First-principles data

Crystal	Symmetry	System	experiment	Method	Remark	Result
aluminum nitride	-	-	shear modulus 131 GPa (ceramic, average over several tests, plate impact tests), Young's modulus 310 GPa (hexagonal), C11 410 GPa (wurtzite, 300 K), C12 140 GPa, C13 98.9 GPa (single crystal, ultrasonic pulse-echo), C33 389 GPa	CHGNet 0.3.0 (machine-learned potential)	-	modulus of rigidity (Hill average) 69.96 GPa; Young's modulus (Voigt–Reuss–Hill average) 189.5 GPa; elastic stiffness coefficient c11 314.1 GPa; elastic stiffness coefficient c12 181.5 GPa; elastic stiffness coefficient c13 162.0 GPa; elastic stiffness coefficient c33 310.0 GPa
Sn4Ge2SeTe5	P3m1	-	-	DFT (PBE)	-	E_form -0.23 eV atom⁻¹
thenardite (sodium sulphate)	Fddd	ε_biax = +3% in the (001) plane, all other strains zero	-	DFT (PBEsol)	-	strain-induced change in total energy 5.881 meV atom⁻¹; ⟨σ∥⟩ (tension positive) 2.332 GPa
SiPH6F	-	sheet	-	PBE0@PBE	doubtful	VBM depth below vacuum 8.66 eV
In3GaN4	P3m1	biaxially strained by +3.6% in the (10-10) plane	-	CHGNet 0.3.0 (machine-learned potential)	-	strain-induced change in total energy 18.24 meV atom⁻¹; ⟨σ∥⟩ (tension positive) 5.414 GPa
Ba2SbVO6	Pm	-	-	HSE06 hybrid DFT	doubtful: the k-mesh, or the interpolation on it, may be too coarse	max. atomic spin moment ms 0.515 Bohr magnetons
Mg2ZnO3	P-3m1	biaxially strained by -2% in the (0001) plane	-	DFT-LDA	-	computed lowest direct band-gap energy E_dir 3.569 eV
CaMgOS	R3m	under an applied pressure of 5 GPa	-	DFT (PBEsol)	-	volume per atom 14.7 Å3/atom
niobium oxide diiodide	C2	uniaxial strain ε = -1% along [001]	NbOI2 (C2): optical gap 1.74 eV (nanostructure, 100 nm, optical absorption)	PBE0@PBE	-	computed bandgap energy 2.26 eV
baddeleyite titania	-	biaxially strained by +0.8% in the (001) plane	-	DFT (PBEsol)	-	strain-induced change in total energy 1.378 meV atom⁻¹; ⟨σ∥⟩ (tension positive) 3.202 GPa
Li4MnCo3O8	R-3m	biaxially strained by -3% in the (0001) plane	-	DFT (PBE)	-	out-of-plane strain ε⊥ for the (0001) orientation 1.861 %
Sc2GeSiO7	Cm	+0.8% biaxial strain in the (001) plane	-	r2SCAN+rVV10	-	strain-induced change in total energy 0.960 meV atom⁻¹; ⟨σ∥⟩ (tension positive) 1.624 GPa
NiFeCo	I4mm	-	NiFeCo (alloy, Fm-3m): Young's modulus 174 GPa (isotropic average from single-crystal sound velocities); NiFeCo (Fm-3m): shear modulus 60 GPa (polycrystal)	MEAM (force field)	-	modulus of rigidity (Hill average) 70.22 GPa; Young's modulus (Voigt–Reuss–Hill average) 187.9 GPa; elastic stiffness coefficient c11 345.6 GPa; elastic stiffness coefficient c12 85.07 GPa; elastic stiffness coefficient c13 148.3 GPa; elastic stiffness coefficient c33 284.9 GPa
Sn2CSiO8	C2	ε_biax = +3% in the (100) plane, all other strains zero	-	DFT (PBE)	-	mean nearest-neighbour distance 1.599 Å; minimum distance from Sn to its nearest neighbors 1.964 Å; distance from Sn to its farthest first-shell neighbor 2.019 Å
IrNiGeSi	Pm	-	-	PET-OMat-S (machine-learned potential)	without LO-TO splitting	highest phonon wavenumber at q = 0 (without LO–TO splitting) 412 1/cm
tin(IV) nitride	I-43d	-	-	SevenNet-l3i5 (machine-learned potential)	-	volume per atom 15.7 Å3/atom
VNi4As2	P4_2/mnm	-	-	DFT (PBE)	-	unit-cell parameter a 6.991 Å; lattice parameter c 3.698 Å
AgAlO2	Pna21	+2.4% biaxial strain in the (010) plane	-	DFT (PBEsol)	doubtful	mean clamped-ion dielectric constant 4.488; static refractive index n(0) averaged over directions 2.119
germanium phosphide	-	nanosheet, +2.4% in-plane biaxial strain	-	DFT (PBEsol)	-	electron affinity χ 4.21 eV
Ta2VN3	P3	-	-	r2SCAN meta-GGA	-	density of states N(E) averaged over approximately EF ± 0.4 eV 0.169 states/eV per atom
TaNb2CN2	Cm	-	-	r2SCAN meta-GGA	-	computed bandgap energy 0.00 eV
RuCoPtSi6	P-3m1	P-3m1 ordering, 33% unlike pairs	-	PET-OMat-S (machine-learned potential)	-	modulus of rigidity (Hill average) 37.59 GPa; Young's modulus (Voigt–Reuss–Hill average) 104.4 GPa; maximum phonon frequency at Γ (simulation cell) 357.5 1/cm; total-energy difference E − E(ordered P3m1) 2.980 meV atom⁻¹; Poisson's ratio from the Hill-averaged bulk and shear moduli 0.389; polycrystalline longitudinal sound velocity 5.622 km s⁻¹
MgCd4O5	I-4m2	-	-	DFT (PBEsol)	-	volume per atom 15.3 Å3/atom
cubic perovskite BZO	-	-	electronic permittivity 4	DFT (PBEsol)	-	mean clamped-ion dielectric constant 4.944
CSi7	R3m	-	-	DFT-LDA	-	density of states N(E) averaged over approximately EF ± 0.2 eV 0.071 states/eV per atom
Ag2Cu3NiSn2	Pm	-	-	PET-OMat-S (machine-learned potential)	without LO-TO splitting	highest phonon wavenumber at q = 0 (without LO–TO splitting) 197 1/cm
GeSi5N8	Pm	ε_biax = -3.6% in the (001) plane, all other strains zero	-	DFT (PBE)	-	direction-averaged hole mass mh (harmonic mean) 1.440 m_e; strain-induced change in total energy 50.52 meV atom⁻¹; ⟨σ∥⟩ (tension positive) -21.67 GPa
Ga8N5P3	P3m1	-	-	r2SCAN+D3(BJ)	-	E_form 0.02 eV atom⁻¹
Ru2Ir2Co	R3m	+4.5% uniaxial strain along [0001]	-	DFT (PBEsol)	-	unit-cell parameter a 2.644 Å; lattice parameter c 33.57 Å; calculated density 15.81 g/cc; mean nearest-neighbour distance 2.636 Å; minimum distance from Co to its nearest neighbors 2.622 Å; distance from Co to its farthest first-shell neighbor 2.686 Å
Zr2Fe3Ge	P6_3/mmc	FM ordering	-	DFT (PBE)	-	E_form -0.46 eV atom⁻¹
ScPbPI2	P-6m2	-	-	rVV10	-	E_form -0.68 eV atom⁻¹
IrCo2Cu2Al10	P4mm	+1% biaxial strain in the (001) plane	-	PET-OMAD-S (machine-learned potential)	-	strain-induced change in total energy 1.892 meV atom⁻¹; ⟨σ∥⟩ (tension positive) 1.864 GPa